* N₅NbTi₄ [C2/m], -2% uniaxial strain along [100]: PET-OMAD-S (machine-learned potential) elastic strain energy 3.646 meV per atom, uniaxial normal stress (compression negative) -5.995 GPa
* Sr2ZrTiO6 [P4/mmm]: rigid-ion Morse (force field) average volume per atom 13.3 Å³ per atom
* Co₄NbTa [P6̄m2], spins ferromagnetic: LAK (remark: doubtful: it includes the strain energy of another functional's geometry) enthalpy of formation -0.05 eV atom⁻¹
* Ba₂BiNbO₆ [Amm2]: DFT-PBEsol (remark: doubtful) CBM effective mass 2.93 m0
* silica (SiO₂) [I4̄m2], +0.75% biaxial strain in the (100) plane: WC (remark: doubtful) mh* (harmonic average over directions) 2.041 m0
* Ge₃Ni₃RuSi [Pm]: DFT-PBEsol lattice parameter a 5.541 angstrom, lattice constant b 3.142 angstrom, c-axis length 6.061 angstrom, crystallographic density Dx 8.233 g/cc, nearest-neighbor distance averaged over all atoms 2.344 angstrom, interaxial angle β in the conventional cell 90.29 deg
* scandium aluminate (ScAlO₃) [C2/m]: DFT-PBE lattice parameter a 11.03 angstrom, lattice constant b 3.023 angstrom, c-axis length 6.635 angstrom, crystallographic density Dx 3.737 g/cc, nearest-neighbor distance averaged over all atoms 1.928 angstrom, interaxial angle β in the conventional cell 105.4 deg [lab value: ScAlO3 (perovskite, Pnma): density = 4.28 g/cm³]
* GaIn₄Sb₅ [Imm2]: PET-OMAD-S (machine-learned potential) K0 41 GPa
* spinel cadmium chromium selenide: PET-OMat-S (machine-learned potential) enthalpy of formation -0.57 eV atom⁻¹
* La₃O₁₄SiV₅ [P1]: PBE+U enthalpy of formation -3.06 eV atom⁻¹
* wurtzite silicon carbide, +2% biaxial strain in the (11-20) plane: GFN1-xTB (tight binding) calculated band-gap energy 2.57 eV [lab value: unstrained SiC (2H, P63mc): band gap = 3.3 eV]
* Si3Ge5 [Pmm2]: DFT-r2SCAN enthalpy of formation 0.01 eV atom⁻¹
* CoFeLi₂O₄ [I4̄m2]: DFT-r2SCAN D(E) averaged from about 0.2 eV below to about 0.2 eV above EF 0.236 states/eV per atom, spin polarization near EF 63.52 %, largest single-site spin moment (m_max) 3.459 μ_B
* HfZrO4 [Cmmm]: DFT-PBEsol calculated min. direct gap 3.614 eV
* face-centered cubic gold: DFT (LDA) K0 192 GPa [lab value: bulk modulus = 173 GPa]
* HfS₈Sn₂Zr, nanosheet: DFT (LDA) electron affinity 6.52 eV
* Ge₆O [P3̄1m], at 5 GPa: PET-OMat-S (machine-learned potential) average volume per atom 16.7 Å³ per atom
* CrB-type VB [Cmcm]: r²SCAN+rVV10 average volume per atom 9.0 Å³ per atom [lab value: volume = 9.16 Å³/atom (295 K, diffraction)]
* Sc2TaNbO8 [C2]: MACE-MPA-0 (machine-learned potential) enthalpy of formation -3.22 eV atom⁻¹
* Al₂C₃Nb₅ [R3̄m]: SevenNet-l3i5 (machine-learned potential) shear modulus (VRH average) 78.90 GPa, Young's modulus E in the Hill approximation 207.1 GPa, elastic constant C11 290.1 GPa, elastic constant C12 128.6 GPa, elastic constant C13 135.9 GPa, elastic constant C33 277.5 GPa
* boehmite (AlHO₂) [Cmc2₁]: PBE+D3(BJ) (remark: doubtful) mh* (harmonic average over directions) 1.120 m0
* AgBiO₂ [C2/m], -1.2% uniaxial strain along [001]: PET-OMat-S (machine-learned potential) average volume per atom 18.9 Å³ per atom
* GeSi [R3m], +2.4% biaxial strain in the (0001) plane: DFT-PBEsol lattice parameter a 8.044 angstrom, c-axis length 9.537 angstrom, crystallographic density Dx 3.755 g/cc, nearest-neighbor distance averaged over all atoms 2.410 angstrom, shortest Ge–neighbor distance in the first coordination shell 2.411 angstrom, maximum first-shell bond length around germanium 2.482 angstrom
* KLiNb₂O₆ [R3]: DFT-PBE crystallographic density Dx 3.496 g/cc, nearest-neighbor distance averaged over all atoms 1.989 angstrom, lattice parameter a 5.356 angstrom, c-axis length 18.80 angstrom, ⟨dNN⟩ (K site, 6-fold coordination) 2.792 angstrom
* CNTaV [Pmm2], +0.75% uniaxial strain along [100]: MACE-MPA-0 (machine-learned potential) elastic strain energy 0.930 meV per atom, uniaxial normal stress (compression negative) 3.978 GPa
* Al₅Sn [C2/m]: SevenNet-0 (machine-learned potential) (remark: doubtful: it relaxed to a cell whose proportions differ from the given one's by over 8%; without LO-TO splitting) highest Γ-point phonon frequency 268 1/cm
* HfO₆Pb₂Zr [P4mm]: DFT-PBEsol calculated min. direct gap 2.409 eV
* Ga3AlAs3Sb [Cm], -1.6% uniaxial strain along [001]: DFT-r2SCAN lattice parameter a 13.62 angstrom, lattice constant b 4.115 angstrom, c-axis length 6.978 angstrom, crystallographic density Dx 5.028 g/cc, nearest-neighbor distance averaged over all atoms 2.468 angstrom, shortest As–neighbor distance in the first coordination shell 2.422 angstrom
* GeNi₃PdSi₃ [Pm]: PET-OMat-S (machine-learned potential) enthalpy of formation -0.42 eV atom⁻¹
* Cu₇O₄Tl [C2/m]: MACE-MPA-0 (machine-learned potential) lowest zone-center optical phonon frequency (negative if imaginary) 32.51 1/cm
* BInN₂ [R32], at 12 GPa: DFT (LDA) D(E) averaged from about 0.4 eV below to about 0.4 eV above EF 0.118 states/eV per atom
* S₄SnW [P6̄m2], on the lattice of WSnSe4: rev-vdW-DF2 nearest-neighbor distance averaged over all atoms 2.558 angstrom, ⟨dNN⟩ (S site, 3-fold coordination) 2.558 angstrom